Computed values

ScSbSe2Te (space group R3m) was studied in PBE+D3(BJ), where its volume equals 26.1 Å³/atom.

Within GFN1-xTB (tight binding), niobium molybdenum tungsten selenide (NbMo2WSe8) (space group Pmm2) is found to have a volume of 18.9 Å³/atom.

In2Cu2STeSe2 (space group C2) was studied in PET-MAD-S 1.6 (machine-learned potential), where its volume equals 25.0 Å³/atom.

Within rev-vdW-DF2, SnPbO2Cl2 (space group Pc) is found to have a volume of 21.1 Å³/atom.

In experiments on CoNbO4 (C2/m), the volume is 11.76 Å³/atom (diffraction). cobalt niobium oxide (CoNbO4) (space group C2/m) was studied in GGA-PBEsol, where its volume equals 11.6 Å³/atom.

In the lab, CuSO4 (Pnma) shows a volume of 11.36 Å³/atom (diffraction). Within SevenNet-0 (machine-learned potential), CuSO4 (space group Cmcm) is found to have a volume of 11.7 Å³/atom.

HfWO5 (space group Pm) was studied in GGA-PBEsol, where its volume equals 13.6 Å³/atom.

Experimentally, GaP (F-43m) has a volume of 20.24 Å³/atom (diffraction). zinc-blende gallium monophosphide (space group F-43m) was studied in GGA-PBE, where its volume equals 20.8 Å³/atom.

As measured, AlLuB4 (Cmmm) has a volume of 9.88 Å³/atom (298 K, diffraction). β-AlLuB4 was studied in r²SCAN, where its volume equals 9.8 Å³/atom.

Within GGA-PBE, SnSi2Ge5 (space group P-42m) is found to have a volume of 24.2 Å³/atom.

lanthanum yttrium aluminum oxide (LaYAl2O6) (space group R32) was studied in DFT-LDA, where its volume equals 10.2 Å³/atom.

Cd2AsP3 (space group C2) was studied in DFT-LDA, where its volume equals 21.9 Å³/atom.